compound  symmetry  method  result  experiment
rock-salt PbSe  Fm-3m  BEEF-vdW  isotropic shear modulus 26.0 GPa; isotropic Young's modulus 65.1 GPa; isotropic Poisson's ratio 0.253; elastic constant C11 108 GPa; elastic constant C12 11.8 GPa; elastic constant C13 11.8 GPa  shear modulus = 25.3 GPa (300 K, ultrasonic pulse-echo), Young's modulus = 65.2 GPa (300 K, ultrasonic pulse-echo), Poisson's ratio = 0.29 (rock salt, ultrasonic sound velocity), C11 = 124 GPa (300 K), C12 = 19.7 GPa (rock salt, 77.4 K)
monoclinic CsH$_2$PO$_4$  No. 11  r2SCAN meta-GGA  bulk modulus 24 GPa  -
AlB2-type MgB$_2$  No. 191  revPBE+D3  formation energy -0.23 eV/atom  formation enthalpy = -51.5 kJ/mol (calorimetry)
α-ZrSi  No. 62  BEEF-vdW  lattice constant a 7.018 Å; lattice constant b 3.793 Å; lattice constant c 5.317 Å  a = 6.968, b = 3.778, c = 5.291 Å (diffraction, on the paper's own axes)
Ba2EuSbO6  Fm-3m  revPBE  spin moment of Eu 5.97 μB  -
orthorhombic Co$_2$SiO$_4$  No. 62  r²SCAN+rVV10  longitudinal speed of sound 7.08 km/s; transverse speed of sound 3.64 km/s; Debye temperature 554 K  longitudinal speed of sound = 7 km/s (300 K, isotropic average from elastic moduli), transverse speed of sound = 3.621 km/s (300 K, isotropic average from elastic moduli), Debye temperature = 551 K (300 K, from elastic constants)
L21-AlTiNi$_2$  -  r²SCAN-L  volume 12.6 Å³/atom  -
rhombohedral Be$_2$SiO$_4$  No. 148  DFT (PBEsol)  theoretical least direct gap 5.88 eV  band gap = 8.5 eV (single crystal, 300 K, estimate from VUV reflection and luminescence excitation spectra)